C4H20I8N2O4Sb2 (P21/c): calculated and measured properties

### Volume
| source | value | notes |
|---|---|---|
| r²SCAN+rVV10 | 16.18 Å³/atom | calculated |
| expt. | 16.30 Å³/atom | 85 K, diffraction |